DFT results

1. ordered CsMg0.5Cd0.5Sb (P-4m2): PBEsol second-order elastic constant C44 6.87 GPa, Voigt-Reuss-Hill Poisson ratio ν_VRH 0.254, longitudinal sound speed in the polycrystalline material 2.605 km/s, polycrystalline shear wave velocity 1.496 km/s, Debye temperature from elastic constants 150.9 K
2. ordered Mg0.5Zn0.5TlF3 (P4/mmm), substitutional In impurity at the Tl site (InTl), dopant: In, 25%: LDA (VWN) calculated largest gap near EF 2.744 eV, calculated HOMO-LUMO gap 2.744 eV
3. FeIr5 (Cm), (010) surface, 5.4 Å film: r2SCAN electron work function 4.89 eV
4. Nb4 Ru5 Zn1 (1 0 1) surface (P4/mmm), film 12.3 angstroms in thickness: PBEsol electron work function 4.05 eV
5. strontium orthogermanate (Sr2GeO4) (Fddd): HSE06 volume per atom 16.1 Å³ per atom
6. HfZrSe6 (P-1): rVV10 (remark: doubtful: the gap is so narrow that the bands may be crossed or inverted) calculated E_gap 0.13 eV
7. ordered Sc3.5Ga1.5N (Cmmm), neutral vacant Ga site (VGa) (next to 2 Ga and 10 Sc), supercell of 24 atoms: optB88-vdW average DOS within approximately ±0.4 eV of the Fermi level 0.639 states/eV per atom
8. ordered Hf0.25Zr0.5Ti0.25Si2 (Amm2), substitutional W impurity at the Zr site (WZr), on 1 of 8 sublattice sites: HSE06 energy of substitution 2.89 eV
9. Pt3 Se5 Te3 Zr1 (P3m1), substitutional S impurity at the Se site (SSe) (site 5 of 5), on 1 of 15 sublattice sites: rVV10 energy of substitution -0.51 eV
10. ordered CaBiO2I0.25Cl0.75 (Cm): MACE-MPA-0 (machine-learned potential) Γ-point frequency of the computational cell's topmost phonon branch 549.9 cm-1
11. indium monosulfide (InS) (C2/m): BEEF-vdW volume per atom 29.2 Å³ per atom [lab value: InS (Pnnm): volume = 23.29 Å³/atom (diffraction)]
12. Co1 Ni4 Pd1 (P3m1): SevenNet-0 (machine-learned potential) lowest optical-branch frequency at the BZ center (negative for an imaginary mode) 36.73 cm-1
13. SrYCuS3 (P21/m), (010) surface, 5.8 Å film: HISS conduction band minimum below the vacuum level 2.95 eV
14. F7 In1 Lu1 Sc1 (Immm): r2SCAN enthalpy of formation -3.81 eV per atom
15. ordered Ga0.8Al0.2Sb (Cm), neutral vacant Ga site (VGa) (site 3 of 4), supercell of 30 atoms: PBEsol calculated HOMO-LUMO gap 0.000 eV
16. Au1 Se1 Tl1 (C2/m), substitutional Sb impurity at the Se site (SbSe), on 1 of 12 sublattice sites: r2SCAN average DOS within approximately ±0.4 eV of the Fermi level 0.119 states/eV per atom
17. ordered BaLaSb0.5As0.5 (Cmcm): WC (remark: doubtful: it includes the strain energy of another functional's geometry) enthalpy of formation -0.90 eV per atom
18. As1 In3 Te4 Zn1 (P1), substitutional Ga impurity at the Zn site (GaZn), on 1 of 4 sublattice sites: LDA (remark: doubtful: it includes the strain energy of another functional's geometry) energy of substitution 0.69 eV
19. SnAt2, In substituting for Sn in a sheet, 1 in 12: HSE06 conduction band minimum below the vacuum level 4.62 eV
20. V5 W4 (I4/mmm), substitutional Mo impurity at the vanadium site (Mo_{V}) (8-fold site), on 1 of 15 sublattice sites: HSEsol average DOS within approximately ±0.4 eV of the Fermi level 0.770 states/eV per atom
21. In2 La1 Y3 (1 1 0) surface (Pmc21), film 4.7 angstroms in thickness: MACE-MPA-0 (machine-learned potential) (remark: doubtful) surface energy γ 0.98 J/m2
22. Ga8 Mg2 Ni1 (P4/mmm), neutral vacant Ga site (VGa) (site 1 of 3), supercell of 33 atoms: HSE06 average DOS within approximately ±0.4 eV of the Fermi level 0.282 states/eV per atom
23. ZrNiAl-type GdPdAl (10-10) surface, film 18.5 angstroms in thickness: HSE06 (remark: doubtful: it includes the strain energy of another functional's geometry) surface energy γ 1.33 J/m2
24. Ag4 Ba1 Mg2 Zn1 (R-3m), neutral interstitial Ba (Ba_{i}), supercell of 32 atoms: r²SCAN+SOC average DOS within approximately ±0.4 eV of the Fermi level 0.417 states/eV per atom